Simulation summary

- Li2NaO2Rb (space group Pmn2_1, #31), -1.2% uniaxial strain along [001]: DFT (PBEsol) mean atomic volume 15.5 Å3/atom
- As2Ga3P (space group Cm, #8), +2.4% uniaxial strain along [001]: GFN1-xTB (tight binding) mean atomic volume 23.7 Å3/atom
- B1 sodium bromide, at 1.5 GPa: r2SCAN meta-GGA mean atomic volume 24.6 Å3/atom [measured: NaBr (Fm-3m) at ambient pressure: volume = 26.64 Å³/atom (diffraction)]
- GeHfO4 (space group Cmmm, #65): DFT (PBE) mean atomic volume 11.4 Å3/atom [measured: GeHfO4 (I41/a): volume = 10.34 Å³/atom (diffraction)]
- rutile-type iridium oxide, -2.4% uniaxial strain along [100]: PET-MAD-S 1.6 (machine-learned potential) mean atomic volume 10.6 Å3/atom [measured: unstrained IrO2 (P42/mnm): volume = 10.68 Å³/atom (diffraction)]
- In3N2P (space group P3m1, #156): PET-OMat-S (machine-learned potential) mean atomic volume 19.2 Å3/atom
- γ-stannous fluoride: LAK mean atomic volume 18.0 Å3/atom [measured: SnF2 (P212121): volume = 18.11 Å³/atom (diffraction)]
- SnPbZr2O6 (space group Pmm2): SevenNet-l3i5 (machine-learned potential) mean atomic volume 15.1 Å3/atom
- CsCl-type AuLu, +1% biaxial strain in the (001) plane: SevenNet-0 (machine-learned potential) mean atomic volume 22.1 Å3/atom [measured: unstrained AuLu (Pm-3m): volume = 21.35 Å³/atom (diffraction)]
- ordered Hf0.75Ti0.25O2 (space group Amm2, #38): MACE-MPA-0 (machine-learned potential) mean atomic volume 11.0 Å3/atom
- AsF12Mn3 (space group Im-3m, #229): PBE+U mean atomic volume 16.1 Å3/atom
- Ca2F6Mg2O (space group Pmmn, #59), -2% biaxial strain in the (001) plane: DFT (PBEsol) mean atomic volume 12.0 Å3/atom
- Sb2Se2Te (space group R-3m, #166), -2% biaxial strain in the (0001) plane: r2SCAN+rVV10 mean atomic volume 28.4 Å3/atom [measured: unstrained Sb2Se2Te (R3m): volume = 28.79 Å³/atom (diffraction)]
- Si6TaWZr (space group P2, #3), +1.5% uniaxial strain along [010]: DFT (PBEsol) mean atomic volume 14.7 Å3/atom
- Al8Co4Sc (space group I4/mmm, #139), -1.6% biaxial strain in the (110) plane: DFT (PBEsol) mean atomic volume 13.2 Å3/atom
- InN8Sc3Y4 (space group P2/m, #10), -2% uniaxial strain along [001]: DFT (PBEsol) mean atomic volume 12.8 Å3/atom
- ordered VSe0.5S0.5 (space group Pmmn, #59), +0.8% biaxial strain in the (010) plane: PET-OMAD-S (machine-learned potential) mean atomic volume 14.2 Å3/atom
- face-centered cubic antimony: DFT (PBEsol) mean atomic volume 26.2 Å3/atom [measured: volume = 24.49 Å³/atom (diffraction)]
- ordered AlSe0.75S0.25 (space group P3m1, #156): vdW-DF-C09 mean atomic volume 24.1 Å3/atom
- BiCa2O6Ta (space group P4/mmm, #123): MACE-MPA-0 (machine-learned potential) mean atomic volume 15.2 Å3/atom
- Hf2WC3 (space group I4/mmm): optB86b-vdW mean atomic volume 11.6 Å3/atom
- cubic double perovskite Ba2CaMoO6: SevenNet-0 (machine-learned potential) mean atomic volume 15.4 Å3/atom [measured: volume = 14.71 Å³/atom (diffraction)]
- MgZnO2 (space group P3m1), P3m1 order with 38% unlike pairs: SevenNet-0 (machine-learned potential) mean atomic volume 12.3 Å3/atom
- ordered W0.75Mo0.25O3 (space group Pmm2, #25), +0.8% uniaxial strain along [010]: PET-OMAD-S (machine-learned potential) mean atomic volume 14.0 Å3/atom
- ordered W0.5Mo0.5Te2 (space group P-6m2, #187), +3% biaxial strain in the (0001) plane: rev-vdW-DF2 mean atomic volume 26.6 Å3/atom
- CCu4O6Si (space group C2, #5): WC mean atomic volume 13.8 Å3/atom
- LuNaO6Ti2 (space group Amm2, #38): r2SCAN meta-GGA mean atomic volume 11.5 Å3/atom
- N3Sc2Y (space group P-3m1, #164), at 12 GPa: DFT (PBE) mean atomic volume 11.8 Å3/atom
- MoSSe (space group P-6m2): PBE+D3(BJ) mean atomic volume 18.4 Å3/atom
- BGaPSb (space group P3m1, #156), +1.6% biaxial strain in the (10-10) plane: PBEsol+D3(BJ) mean atomic volume 19.1 Å3/atom
- Hf3ZrS8 (space group C2/m), +3% biaxial strain in the (100) plane: PBE+D3(BJ) mean atomic volume 22.6 Å3/atom
- Ta2WMo3 (space group Amm2): DFT (PBE) mean atomic volume 16.6 Å3/atom